| formula | symmetry | system | functional | remark | result | measured |
|---|---|---|---|---|---|---|
| triclinic LaYCrO$_6$ | P$\bar{1}$ | - | DFT-r2SCAN | - | formation energy from the elements -3.02 eV atom⁻¹ | - |
| tetragonal Mn$_3$Ge$_5$ | P$\bar{4}$n2 | - | DFT-r2SCAN | - | atomic volume 15.1 Å3/atom | - |
| monoclinic B$_2$As | C2/m | - | r2SCAN+rVV10 | - | crystallographic density D$_x$ 4.19 g cm⁻³; E$_{compound}$ − E$_{competing}$ phases 15 meV atom⁻¹; E$_{coh}$ per atom 5.37 eV atom⁻¹ | - |
| monoclinic Hf$_3$P$_4$ | C2/m | - | r2SCAN+rVV10 | - | crystallographic density D$_x$ 8.63 g cm⁻³; E$_{coh}$ per atom 5.89 eV atom⁻¹; DOS at the Fermi level 0.333 per eV per atom | - |
| orthorhombic ZnIn$_2$SiN$_4$ | Pmn2$_1$ | - | DFT-r2SCAN | - | net spin moment 0.00 μ_B/atom | - |
| trigonal SrZnTe$_2$ | P3m1 | - | DFT-r2SCAN | - | crystallographic density D$_x$ 4.98 g cm⁻³; E$_{compound}$ − E$_{competing}$ phases 197 meV atom⁻¹; E$_{coh}$ per atom 3.06 eV atom⁻¹ | - |
| Ca2AsI | R-3m | light: 450, lifetime: 1, gap: G0W0, bands: semilocal | G₀W₀@r2SCAN, with r2SCAN's spin-orbit correction | - | calculated bandgap of the PV cell absorber 2.98 eV | - |
| hexagonal W$_2$ReOs$_2$C | P$\bar{6}$m2 | - | DFT-r2SCAN | - | net spin moment 0.00 μ_B/atom | - |
| Sr4CaSi2 | Pnma | - | DFT-r2SCAN | - | formation energy from the elements -0.37 eV atom⁻¹ | - |
| Ag2CuSbO4 | P2/c | - | r2SCAN+rVV10 | - | atomic volume 14.6 Å3/atom | - |
| trigonal Co$_2$RhSi | P$\bar{3}$m1 | - | DFT-r2SCAN | - | net spin moment 0.00 μ_B/atom | - |
| rhombohedral Ni$_2$InRuO$_6$ | R3 | - | r2SCAN+U | - | largest site-resolved magnetic moment 1.65 Bohr magnetons; μ_0M_s 0.11 T; E(lowest non-FM order) − E(FM) -89 meV per magnetic atom | - |
| vanadium dioxide(M1) | - | u: 7.5, double counting: following, bands: pbesol, kelvin: 600 | PBEsol+DMFT at 600 K with U = 7.5 eV, paramagnetic | - | charge gap of the paramagnetic DMFT solution 0.0 eV; maximum single-axis long-lived local moment of the paramagnetic phase from DMFT 0.92 Bohr magnetons; largest unscreened (instantaneous) local moment along one axis within DMFT 1.56 Bohr magnetons | VO2 (monoclinic M1, P21/c): optical gap 0.6 eV |
| triclinic AuCAs | P$\bar{1}$ | - | r2SCAN+rVV10 | - | atomic volume 16.5 Å3/atom | - |
| rhombohedral Ni$_3$Pd$_2$Cu$_3$ | R$\bar{3}$m | double counting: fixed, bands: r2scan, kelvin: 600 | r2SCAN+DMFT at 600 K with a fixed double counting, paramagnetic | - | charge gap of the paramagnetic DMFT solution 0.0 eV; maximum single-axis long-lived local moment of the paramagnetic phase from DMFT 0.32 Bohr magnetons; largest unscreened (instantaneous) local moment along one axis within DMFT 1.00 Bohr magnetons | - |
| orthorhombic LaVAl$_2$ | Cmcm | - | DFT-r2SCAN | - | formation energy from the elements -0.26 eV atom⁻¹ | - |
| rhombohedral SnBi$_2$ | R$\bar{3}$m | start: HSE06 | G₀W₀@HSE06 with spin-orbit coupling | - | energy margin of the class assignment at the G0W0 level 0.02 eV; signed inversion gap at the G0W0 level (negative when bands are inverted) -0.66 eV; persistent inversion energy in the single-shot GW approximation -0.02 eV | - |
| monoclinic BiIn$_3$Te$_6$ | P2$_1$/m | - | r2SCAN+rVV10 | - | atomic volume 36.6 Å3/atom | - |
| Co2Ni13 | P-1 | - | DFT-r2SCAN | - | calculated energy gap 0.00 eV | - |
| ScOBr | R-3m | - | r2SCAN+D4 | - | atomic volume 17.9 Å3/atom | ScOBr (Pmmn): volume 20.36 Å³/atom (293 K, diffraction) |
| BaV10O17 | C2/c | - | r2SCAN+U | - | atomic volume 10.8 Å3/atom | - |
| trigonal K$_3$Ti$_4$(CN$_2$)$_8$ | P$\bar{3}$m1 | - | DFT-r2SCAN | the magnetic order is undecided | largest site-resolved magnetic moment 0.62 Bohr magnetons; μ_0M_s 0.09 T; modulus of the electron spin polarization P(E$_F$) 100 %; E(lowest non-FM order) − E(FM) 0.0 meV per magnetic atom | - |
| triclinic NiTeSe$_5$ | P1 | - | r2SCAN+rVV10 | - | atomic volume 24.2 Å3/atom | - |
| triclinic Ag$_{11}$Mg$_{11}$Fe$_3$AlO$_3$F$_{39}$ | P1 | - | DFT-r2SCAN | the magnetic order is undecided | net spin moment 0.07 μ_B/atom | - |
| monoclinic Ba$_2$SiSb$_6$ | C2/m | - | DFT-r2SCAN | - | formation energy from the elements -0.58 eV atom⁻¹ | - |
| monoclinic Sc$_2$SbTe$_3$ | P2$_1$/m | - | r2SCAN+rVV10 | - | crystallographic density D$_x$ 5.52 g cm⁻³; E$_{compound}$ − E$_{competing}$ phases 39 meV atom⁻¹; E$_{coh}$ per atom 4.28 eV atom⁻¹; DOS at the Fermi level 0.20 per eV per atom | - |
| tetragonal Lu$_2$Fe$_3$CoSi$_4$ | P4/nmm | - | DFT-r2SCAN | - | net spin moment 0.73 μ_B/atom | - |
| RbAu | P63/mmc | - | DFT-r2SCAN | - | crystallographic density D$_x$ 6.63 g cm⁻³; E$_{compound}$ − E$_{competing}$ phases 67 meV atom⁻¹; E$_{coh}$ per atom 2.34 eV atom⁻¹; DOS at the Fermi level 0.09 per eV per atom | RbAu (CsCl type, Pm-3m): density 6.78 g/cm³ |
| Heusler Fe$_2$TiSi | - | temperature: 300, grain: 50 | DFT-HSE06 | - | κ$_L$ along the highest-κ$_L$ direction (BTE, HSE06, 300 K) 98.75 W/mK; κ$_L$,avg (300 K, isotopically pure, BTE, HSE06) 127.70 W/mK; relative contribution of four-phonon processes to the scattering of heat-carrying modes at room temperature, from the Boltzmann transport equation with HSE06 7.0 %; thermal-conductivity-weighted median phonon mean free path at room temperature from HSE06 BTE calculations 78.2 nm; a-axis lattice thermal conductivity at room temperature (BTE, HSE06) 98.75 W/mK; lattice thermal conductivity along the b axis at room temperature from the Boltzmann transport equation with HSE06 98.75 W/mK | - |
| monoclinic BaLa$_3$O$_3$ | C2 | - | DFT-r2SCAN | - | formation energy from the elements -2.57 eV atom⁻¹ | - |
| tetragonal Mn$_2$Pt$_2$Al | I4/mmm | (1 0 5) face | DFT-r2SCAN | - | E$_{surf}$ 1.19 J m-2 | - |
| tetragonal Bi$_2$Cu$_2$O$_5$ | P4$_2$/m | - | r2SCAN+rVV10 | - | crystallographic density D$_x$ 8.67 g cm⁻³; E$_{compound}$ − E$_{competing}$ phases 83 meV atom⁻¹; E$_{coh}$ per atom 4.11 eV atom⁻¹ | - |